[r²SCAN] Cu4Zn2Si2Se5S3 (P1): calculated band gap = 1.3 eV
[LDA] WAl5 (R-3c): volume = 15 Å³/atom
[PBEsol] ZrBi2CaO6 (R3) (remark: doubtful): hole mass (harmonic mean over directions) = 2.762 m_e
[r²SCAN] TaTi2Mo3 (P4/mmm): density of states within about 0.2 eV of the Fermi level = 1.498 states/eV per atom, Drude plasma energy (mean over directions) = 7.354 eV, Drude plasma energy (in the basal plane) = 7.528 eV, Drude plasma energy (along c) = 6.995 eV, resistivity times mean free path, ρλ (mean over directions) = 4.795 10⁻¹⁶ Ω m², resistivity times mean free path, ρλ (in the basal plane) = 4.484 10⁻¹⁶ Ω m²
[PBEsol] wurtzite BP, uniaxial [0001] strain of -2.4%: lowest optical phonon at the zone centre (negative if imaginary) = 201.0 cm⁻¹, mean electronic relative permittivity = 9.247, long-wavelength refractive index (mean over directions) = 3.041, birefringence (extraordinary less ordinary index) = 0.044; vs experiment: unstrained BP (zinc-blende, F-43m): electronic permittivity = 8.2; unstrained BP (zincblende, F-43m): refractive index = 3.1 (visible range)
[PET-OMat-S (machine-learned potential)] B3N2P (I-4m2): lowest optical phonon at the zone centre (negative if imaginary) = 315.8 cm⁻¹, mean lattice thermal conductivity at 300 K = 152.0 W/(m K), lattice thermal conductivity across the c axis at 300 K = 175.4 W/(m K), lattice thermal conductivity along the c axis at 300 K = 105.2 W/(m K), mean lattice thermal conductivity at 300 K with a single isotope of each element = 166.1 W/(m K)
[HSE06] CdLiNaO2 (P3m1): calculated smallest direct gap = 2.465 eV
[vdW-DF3-opt2] NbAs (I4_1md), biaxial ε∥ = -1%, (110) plane: volume = 17 Å³/atom; vs experiment: unstrained NbAs (I41md): volume = 17.39 Å³/atom (diffraction)
[PET-OMat-S (machine-learned potential)] Pt2Cu (I4/mmm): volume = 14 Å³/atom
[SevenNet-l3i5 (machine-learned potential)] W3Rh (Pm-3m): shear modulus (Hill average) = 48.26 GPa, Young's modulus (Hill average) = 136.9 GPa, elastic constant C11 = 295.2 GPa, elastic constant C12 = 270.3 GPa, elastic constant C44 = 108.3 GPa, Poisson's ratio (Hill average) = 0.418
[PBEsol] Bi2LaO4Br (P4/mmm), uniaxial [100] strain of -1.6%: calculated band gap = 1.0 eV
[r²SCAN] ordered Cs0.5Rb0.5LiS (P4mm): lowest optical phonon at the zone centre (negative if imaginary) = 65.39 cm⁻¹, mean electronic relative permittivity = 3.678, long-wavelength refractive index (mean over directions) = 1.918, birefringence (extraordinary less ordinary index) = -0.037
[rev-vdW-DF2] HfTiGeSi3 (C2): density of states within about 0.4 eV of the Fermi level = 0.352 states/eV per atom
[PET-OMat-S+D3(BJ) (machine-learned potential)] SbNS2Cl6 (Immm), at 1 GPa: lowest optical phonon at the zone centre (negative if imaginary) = -52.38 cm⁻¹
[PBEsol] ordered Sc0.5Al0.5N (P4/mmm), biaxial ε∥ = +2.4%, (001) plane: volume = 10 Å³/atom
[PBEsol] AlSc3Si2 (Immm): lowest optical phonon at the zone centre (negative if imaginary) = 151.2 cm⁻¹